Calculated properties

compound & space group & case & theory & remark & atomic volume [Å³/atom] & expt. \\
\hline
paraelectric LiNbO3 & - & - & LDA & - & 10.4 & volume = 10.29 Å³/atom (diffraction) \\
As2 P2 Zn4 Zr1 & P4/mmm & +1% biaxial strain parallel to (001) & PBEsol & - & 19.5 & - \\
ordered In0.75Al0.25P0.25As0.75 & R3m & +0.75% biaxial strain parallel to (0001) & LDA & - & 25.8 & - \\
CuAu-ordered Ga0.5Al0.5N & - & - & PBE & - & 11.4 & - \\
Al1 Ir1 O6 Sb2 & Pmm2 & - & LDA & - & 11.5 & - \\
WAg & Pm-3m & at 2 GPa & EAM (force field) & - & 16.4 & - \\
Ta2Nb3C5 & R-3m & +0.5% biaxial strain in the (0001) plane & PBE & - & 11.3 & - \\
CrHfCN & R3m & - & SevenNet-l3i5 (machine-learned potential) & not the ground state & 10.5 & - \\
Bi1 K2 O6 Ta1 & P4/mmm & - & PBE & - & 14.2 & - \\
ordered Ta0.5Nb0.5P & P-6m2 & - & PBEsol & - & 15.5 & - \\
Fe3 Pt3 Sc1 Ta1 & P-4m2 & - & PET-OMat-S (machine-learned potential) & - & 14.7 & - \\
ordered Hf0.4Ti0.6N & R-3m & uniaxial strain ∥ [0001]: +2.4% & PET-OMat-S (machine-learned potential) & - & 10.6 & - \\